C10H10O6 (P-1): theory against experiment

### Volume
| source | value | notes |
|---|---|---|
| r2SCAN+rVV10 | 8.6 Å³/atom | calculated |
| measured | 9.31 Å³/atom | 296 K, diffraction |